Computed values

formula	space group	system	method	remark	result	measured
AgAl2CuO4	#187	V(O), Wyckoff position 2g (0, 0, 0.18)	DD-RSH-CAM	further charges may be stable	transition level above valence band (+2/+1) 0.63 eV; transition level below conduction band (+2/+1) 2.48 eV; transition level above valence band (+1/0) 1.25 eV; transition level below conduction band (+1/0) 1.85 eV	-
zircon-type O4SiZr	-	Zr(i)	HSE06	-	transition level above valence band (+1/0) 5.26 eV; transition level below conduction band (+1/0) 1.18 eV; transition level above valence band (0/-1) 5.94 eV; transition level below conduction band (0/-1) 0.51 eV	-
beta-Ga2O3	C2/m	Hf on Ga's site next to Mg on Ga's site	PBE0	-	transition level above valence band (+1/0) 0.86 eV	-
Ag2ZnIn2S5	Cm	(010) surface, ending in Ag2ZnIn2S5 over Ag2ZnIn2S5	r2SCAN	-	calculated gap at face 0.61 eV	-
IrSb	P63/mmc	(0001) surface, ending in half a plane of Sb over Ir	r2SCAN	-	outer atoms move out from slab middle (Sb) 0.20 Å	-
BiI5Sr4	#12	Fe(Sr), Wyckoff 4i, x = 0.5, y = 0, z = 0.76, growth conditions giving the defect its lowest formation energy	r2SCAN+rVV10 with HSE06 band edges	-	formation energy with Fermi level at valence band top (charge 0) 2.30 eV; formation energy with Fermi level at valence band top (charge -1) 3.61 eV; formation energy with Fermi level at valence band top (charge -2) 6.03 eV	-
wurtzite OZn	#186	(V(O) + Cu(Zn)) complex	HSE06	-	binding energy (positive if they attract) (Cu_Zn(0) + v_O(+2) → Cu_Zn–v_O(+2)) 0.60 eV; binding energy (positive if they attract) (Cu_Zn(0) + v_O(+1) → Cu_Zn–v_O(+1)) 0.90 eV; binding energy (positive if they attract) (Cu_Zn(0) + v_O(0) + e⁻ → Cu_Zn–v_O(-1)) 0.92 eV	-
olivine-type Ca2S4Si	-	Si(i)	HSE06	-	transition level above valence band (+4/+2) 0.82 eV; transition level below conduction band (+4/+2) 3.43 eV; transition level above valence band (+2/+1) 2.03 eV; transition level below conduction band (+2/+1) 2.22 eV; transition level above valence band (+1/0) 2.04 eV; transition level below conduction band (+1/0) 2.21 eV	-
FeSSb	#14	V(Fe), in the growth regime where the defect forms most readily	r2SCAN with HSE06 band edges	further charges may be stable	formation energy with Fermi level in mid gap 1.64 eV	-
alpha-AlF3	-	Ge(Al)	r2SCAN with HSE06 band edges	further charges may be stable	zero phonon line (hole capture at charge -1) 6.51 eV; relaxation energy (hole capture at charge -1) 2.23 eV; mean phonon energy (hole capture at charge -1) 63 meV; lower bound on the Huang Rhys factor (hole capture at charge -1) 35.6; classical barrier to nonradiative capture (hole capture at charge -1) 2.06 eV; emission peak if radiative (hole capture at charge -1) 4.28 eV	-
InSiTe3	#162	(10-13) surface, top layer Te, then Te, SiTe, In, Te and Te, from the bulk band edges	HSE06	-	electron affinity 4.59 eV	-
eta-Cu3OTi3	-	neutral V(O), under oxygen-rich conditions	r2SCAN	-	unrelaxed formation energy 6.09 eV; change of net moment 1.3 μB	-
BaIn2Se4	#70	F(Se), 32h site at (0.0, 0.09, 0.25)	r2SCAN+rVV10 with HSE06 band edges	-	unpaired electrons (charge +1) 0.00; unpaired electrons (charge 0) 1; unpaired electrons (charge -1) 0.00	-
O2V	#51	-	r2SCAN+U	-	volume 9.9 Å³ per atom	O2V (P21/c): volume 9.84 Å³/atom (diffraction)
rhombohedral AlBiO3	-	Al(i)	DD-RSH-CAM	-	transition level above valence band (+3/+1) 4.00 eV; transition level below conduction band (+3/+1) 0.69 eV; transition level above valence band (+1/0) 4.05 eV; transition level below conduction band (+1/0) 0.64 eV	-
C2Ga2Nb3Zr	#156	neutral V(Ga), under Ga-rich growth conditions, 1a site at x = 0, y = 0, z = 0.66	r2SCAN	-	defect formation energy 2.54 eV	-
AuErNi4	#216	(1 1 0) surface, top layer half a plane of Ni, then ErNi2Au	r2SCAN	-	work function 3.88 eV	-
As3In4Se	#121	Si as a dilute alloying solute	r2SCAN+rVV10	it replaces Se; with a chemical potential of -1.31 eV for the replaced atom	heat of solution from its element -1.17 eV	-
As4Ga2MgSn	#121	Li(Mg), in the growth regime where the defect forms most readily	r2SCAN+rVV10 with HSE06 band edges	-	formation energy with Fermi level at valence band top (charge 0) 0.97 eV; formation energy with Fermi level at valence band top (charge -1) 1.00 eV	-
InLaRh	#189	(0001) surface, top layer La3Rh, then Rh2In3 and, on the other side, top layer Rh2In3, then La3Rh	r2SCAN	-	mean surface energy 1.21 J/m²; mean tensile surface stress averaged over directions 1.0 N/m	-
Ag2AlBSe4	#82	V(Al)	HSE06	-	transition level above valence band (-2/-3) 1.34 eV; transition level below conduction band (-2/-3) 1.02 eV	-
AgAlCd2S4	#121	V(Ag)	DD-RSH-CAM	further charges may be stable	transition level above valence band (+1/-1) 0.69 eV; transition level below conduction band (+1/-1) 2.45 eV	-
K2O12P4Sr	#82	O(i), in the growth regime where the defect forms most readily	r2SCAN with HSE06 band edges	-	formation energy with Fermi level at valence band top (charge +2) 1.74 eV; formation energy with Fermi level at valence band top (charge +1) 1.62 eV; formation energy with Fermi level at valence band top (charge 0) 3.27 eV; formation energy with Fermi level at valence band top (charge -1) 5.02 eV; formation energy with Fermi level at valence band top (charge -2) 9.24 eV	-
ZrS1.872O0.128	#164	disordered solid solution	r2SCAN+rVV10	-	mean nearest neighbour distances (Zr–S) 2.57 Å; mean nearest neighbour distances (Zr–O) 2.12 Å	-
Sc3Zn5	I4/mmm	(101) surface, ending in half a plane of Sc over Zn and Sc	r2SCAN	-	surface energy 1.50 J/m²	-
CaPtSi	#198	(1 0 0) surface, top layer Pt, then Ca	r2SCAN	-	surface energy 1.35 J/m²	-
monoclinic As2Zn	-	O(As), atomic position 4e: 0.07, 0.74, 0.89	r2SCAN with HSE06 band edges	-	zero phonon line (electron capture at charge 0) 0.56 eV; relaxation energy (electron capture at charge 0) 0.52 eV; mean phonon energy (electron capture at charge 0) 12 meV; lower bound on the Huang Rhys factor (electron capture at charge 0) 41.5; classical barrier to nonradiative capture (electron capture at charge 0) 0.00 eV	-
YRh3O6	Cmmm	(001) surface, ending in Rh2O2 over YRhO4 and, on the other side, ending in YRhO4 over Rh2O2	r2SCAN	-	mean surface energy 1.55 J/m²; mean tensile surface stress averaged over directions 0.2 N/m	-
Ca2Ir5B4	Fmmm	(010) surface, ending in 2 B over 4 Ir	r2SCAN	-	work function 5.38 eV	-
AlCNb2 MAX phase	-	Cu as a dilute alloying solute	r2SCAN	it replaces Al	heat of solution at saturation 1.44 eV; change of volume 2.0 Å³ per solute atom	-
CoPt8	#139	(3 0 1) surface, top layer CoPt8, then CoPt8	r2SCAN	-	tensile surface stress averaged over directions 4.3 N/m	-
Cr3GeN	P-421m	(110) surface, ending in Cr2Ge2 over Cr	r2SCAN	-	work function 4.29 eV	-